{"compound": "FeCoPt5", "space_group": "R3m, no. 160", "system": "+1.5% uniaxial strain along [0001]", "method": "PBEsol", "volume per atom [Å³ per atom]": 14}
{"compound": "Bi2S2Te", "space_group": "Immm, no. 71", "method": "PET-OMat-S (machine-learned potential)", "volume per atom [Å³ per atom]": 34}
{"compound": "Zr2Si", "space_group": "P6_3/mmc, no. 194", "method": "r2SCAN", "volume per atom [Å³ per atom]": 19, "measured": "Zr2Si (I4/mcm): volume 19.39 Å³/atom (diffraction)"}
{"compound": "NaVO2", "space_group": "P2/c, no. 13", "method": "SevenNet-0 (machine-learned potential)", "volume per atom [Å³ per atom]": 11}
{"compound": "Hf4FeZn3", "space_group": "P4/mmm, no. 123", "system": "spins alternating (100) planes", "method": "r2SCAN", "volume per atom [Å³ per atom]": 17}
{"compound": "CrNiSi", "space_group": "Pnma, no. 62", "system": "spins up-down-up-down", "method": "PBEsol", "volume per atom [Å³ per atom]": 11}
{"compound": "MnLa2C2", "space_group": "I4/mmm, no. 139", "method": "PBEsol", "volume per atom [Å³ per atom]": 18}
{"compound": "Hf4NiPd7Zn4", "space_group": "P-43m, no. 215", "method": "MACE-MPA-0 (machine-learned potential)", "volume per atom [Å³ per atom]": 16}
{"compound": "Zr2WGe2", "space_group": "P4/mbm, no. 127", "method": "HSE12s", "volume per atom [Å³ per atom]": 18}
{"compound": "Ni6Pd2Sn3Sb", "space_group": "Pmm2, no. 25", "system": "+1% uniaxial strain along [001]", "method": "SevenNet-l3i5 (machine-learned potential)", "volume per atom [Å³ per atom]": 16}
{"compound": "NiCu6", "space_group": "R-3", "method": "GFN1-xTB (tight binding)", "volume per atom [Å³ per atom]": 14}
{"compound": "CuPO3", "space_group": "P4_2/mnm, no. 136", "method": "PBEsol", "remark": "doubtful", "volume per atom [Å³ per atom]": 13}
{"compound": "AgGe2P3", "space_group": "Cc, no. 9", "method": "PBEsol", "volume per atom [Å³ per atom]": 21}
{"compound": "Ag5SbS4", "space_group": "C2/m", "system": "+1% uniaxial strain along [100]", "method": "r2SCAN", "volume per atom [Å³ per atom]": 20, "measured": "unstrained Ag5SbS4 (Cmc21): volume 21.06 Å³/atom (diffraction)"}
{"compound": "ordered Pb2SnS1.5Se1.5", "space_group": "Cm, no. 8", "method": "PBEsol", "volume per atom [Å³ per atom]": 26}
{"compound": "ScSnIO6", "space_group": "P312, no. 149", "method": "WC", "volume per atom [Å³ per atom]": 13}